Computed values

SrCu2O2 (I41/amd) was studied in Boltzmann equation in r²SCAN+U, where its relative contribution of phonon coherences to the lattice thermal conductivity at room temperature (BTE, r2SCAN+U) equals 12.12 %, its κ_lat anisotropy ratio (max/min) at room temperature from BTE calculations using r2SCAN with a Hubbard U correction equals 1.09, its lowest directional κ_L at room temperature (r2SCAN+U, phonon BTE) equals 2.59 W m-1 K-1, its mean relative phonon linewidth at room temperature (BTE, r2SCAN+U) equals 4.85 % and its isotropically averaged lattice contribution to the thermal conductivity at room temperature (DFT+U, r2SCAN functional) equals 2.67 W m-1 K-1.

Sm2MnTiO6 (P21/c) was studied in Boltzmann equation in r²SCAN+U, where its relative contribution of phonon coherences to the lattice thermal conductivity at room temperature (BTE, r2SCAN+U) equals 12.00 % and its mean relative phonon linewidth at room temperature (BTE, r2SCAN+U) equals 3.20 %.

Within Boltzmann equation in r²SCAN+U, LiVF3 (R3c) is found to have a relative contribution of phonon coherences to the lattice thermal conductivity at room temperature (BTE, r2SCAN+U) of 17.71 % and a mean relative phonon linewidth at room temperature (BTE, r2SCAN+U) of 4.04 %.

Within Boltzmann equation in r²SCAN+U, MgV5O12 (P1) is found to have a relative contribution of phonon coherences to the lattice thermal conductivity at room temperature (BTE, r2SCAN+U) of 24.11 % and a r2SCAN+U average phonon linewidth-to-frequency ratio at room temperature of 3.6 %.

Within Boltzmann equation in r²SCAN+U, LiNiNbO4 (P4_322) is found to have a relative contribution of phonon coherences to the lattice thermal conductivity at room temperature (BTE, r2SCAN+U) of 12.00 % and a mean relative phonon linewidth at room temperature (BTE, r2SCAN+U) of 4.40 %.

Within Boltzmann equation in r²SCAN+U, tephroite (Mn2SiO4) is found to have a relative contribution of phonon coherences to the lattice thermal conductivity at room temperature (BTE, r2SCAN+U) of 12.29 % and a r2SCAN+U average phonon linewidth-to-frequency ratio at room temperature of 3.0 %.

AlCrO3 (C2/c) was studied in Boltzmann equation in r²SCAN+U, where its relative contribution of phonon coherences to the lattice thermal conductivity at room temperature (BTE, r2SCAN+U) equals 1.38 % and its r2SCAN+U average phonon linewidth-to-frequency ratio at room temperature equals 0.6 %.

Within Boltzmann equation in r²SCAN+U, MnFe3O5 (Cmcm) is found to have a relative contribution of phonon coherences to the lattice thermal conductivity at room temperature (BTE, r2SCAN+U) of 12.25 % and a mean relative phonon linewidth at room temperature (BTE, r2SCAN+U) of 3.31 %.

Within Boltzmann equation in r²SCAN+U, BaCoO2 (P3_121) is found to have a relative contribution of phonon coherences to the lattice thermal conductivity at room temperature (BTE, r2SCAN+U) of 10.88 % and a mean relative phonon linewidth at room temperature (BTE, r2SCAN+U) of 3.20 %.

Within Boltzmann equation in r²SCAN+U, Cr2O3 (R-3c) is found to have a relative contribution of phonon coherences to the lattice thermal conductivity at room temperature (BTE, r2SCAN+U) of 0.34 % and a mean relative phonon linewidth at room temperature (BTE, r2SCAN+U) of 0.45 %.

Within Boltzmann equation in r²SCAN+U, Cu2NiSiO5 (C2/m) is found to have a relative contribution of phonon coherences to the lattice thermal conductivity at room temperature (BTE, r2SCAN+U) of 5.34 % and a mean relative phonon linewidth at room temperature (BTE, r2SCAN+U) of 2.26 %.

Cu2Cd3(AsO4)4 (P1) was studied in Boltzmann equation in r²SCAN+U, where its relative contribution of phonon coherences to the lattice thermal conductivity at room temperature (BTE, r2SCAN+U) equals 20.78 %, its κ_lat anisotropy ratio (max/min) at room temperature from BTE calculations using r2SCAN with a Hubbard U correction equals 1.65, its lowest directional κ_L at room temperature (r2SCAN+U, phonon BTE) equals 1.15 W m-1 K-1, its mean relative phonon linewidth at room temperature (BTE, r2SCAN+U) equals 2.97 % and its directionally averaged κ_L at room temperature (BTE, r2SCAN+U) equals 1.49 W m-1 K-1.

Within Boltzmann equation in r²SCAN+U, Ni3(PO4)(P2O7) (P2_1/c) is found to have a relative contribution of phonon coherences to the lattice thermal conductivity at room temperature (BTE, r2SCAN+U) of 10.67 % and a mean relative phonon linewidth at room temperature (BTE, r2SCAN+U) of 1.55 %.

Within Boltzmann equation in r²SCAN+U, CsNiAsO4 (R-3) is found to have a relative contribution of phonon coherences to the lattice thermal conductivity at room temperature (BTE, r2SCAN+U) of 5.86 % and a r2SCAN+U average phonon linewidth-to-frequency ratio at room temperature of 1.8 %.

CaMn2O4 (Pbcm) was studied in Boltzmann equation in r²SCAN+U, where its relative contribution of phonon coherences to the lattice thermal conductivity at room temperature (BTE, r2SCAN+U) equals 9.41 % and its mean relative phonon linewidth at room temperature (BTE, r2SCAN+U) equals 1.90 %.

Within Boltzmann equation in r²SCAN+U, Ba2NiWO6 (Fm-3m) is found to have a relative contribution of phonon coherences to the lattice thermal conductivity at room temperature (BTE, r2SCAN+U) of 4.57 % and a mean relative phonon linewidth at room temperature (BTE, r2SCAN+U) of 1.36 %.

Within Boltzmann equation in r²SCAN+U, popovite (Cu5O2(AsO4)2) is found to have a relative contribution of phonon coherences to the lattice thermal conductivity at room temperature (BTE, r2SCAN+U) of 17.49 % and a mean relative phonon linewidth at room temperature (BTE, r2SCAN+U) of 3.86 %.

Within Boltzmann equation in r²SCAN+U, Pr2CuFeO6 (P2_1/c) is found to have a relative contribution of phonon coherences to the lattice thermal conductivity at room temperature (BTE, r2SCAN+U) of 9.86 % and a r2SCAN+U average phonon linewidth-to-frequency ratio at room temperature of 2.5 %.

Within Boltzmann equation in r²SCAN+U, β-CrPO4 is found to have a relative contribution of phonon coherences to the lattice thermal conductivity at room temperature (BTE, r2SCAN+U) of 0.70 % and a r2SCAN+U average phonon linewidth-to-frequency ratio at room temperature of 0.7 %.

In experiments on PbTiO3 (P4mm), the thermal conductivity is 2 W/(m K) (single crystal). tetragonal PbTiO3 (P4mm) was studied in Boltzmann equation in r²SCAN+U, where its relative contribution of phonon coherences to the lattice thermal conductivity at room temperature (BTE, r2SCAN+U) equals 6.24 %, its κ_lat anisotropy ratio (max/min) at room temperature from BTE calculations using r2SCAN with a Hubbard U correction equals 1.77, its lowest directional κ_L at room temperature (r2SCAN+U, phonon BTE) equals 3.78 W m-1 K-1, its mean relative phonon linewidth at room temperature (BTE, r2SCAN+U) equals 3.42 % and its directionally averaged κ_L at room temperature (BTE, r2SCAN+U) equals 5.71 W m-1 K-1.

Within Boltzmann equation in r²SCAN+U, AlMoO3 (P2_1/m) is found to have a relative contribution of phonon coherences to the lattice thermal conductivity at room temperature (BTE, r2SCAN+U) of 0.71 % and a mean relative phonon linewidth at room temperature (BTE, r2SCAN+U) of 0.86 %.

Within Boltzmann equation in r²SCAN+U+rVV10, CrI3 (P6_3/mcm) is found to have a relative contribution of phonon coherences to the lattice thermal conductivity at room temperature (BTE, r2SCAN+U) of 0.89 % and a mean relative phonon linewidth at room temperature (BTE, r2SCAN+U) of 1.32 %.

In experiments on GeO2 (P42/mnm), the thermal conductivity is 52.9 W/(m K) (film, 1100 nm, along c, 300 K, time-domain thermoreflectance). Within Boltzmann equation in r²SCAN+U, rutile GeO2 is found to have a relative contribution of phonon coherences to the lattice thermal conductivity at room temperature (BTE, r2SCAN+U) of 0.56 %, a κ_lat anisotropy ratio (max/min) at room temperature from BTE calculations using r2SCAN with a Hubbard U correction of 1.59, a lowest directional κ_L at room temperature (r2SCAN+U, phonon BTE) of 39.03 W m-1 K-1, a mean relative phonon linewidth at room temperature (BTE, r2SCAN+U) of 0.86 % and an isotropically averaged lattice contribution to the thermal conductivity at room temperature (DFT+U, r2SCAN functional) of 46.8 W m-1 K-1.

Within Boltzmann equation in r²SCAN+U, 9R-BaMnO3 is found to have a relative contribution of phonon coherences to the lattice thermal conductivity at room temperature (BTE, r2SCAN+U) of 5.00 % and a r2SCAN+U average phonon linewidth-to-frequency ratio at room temperature of 1.5 %.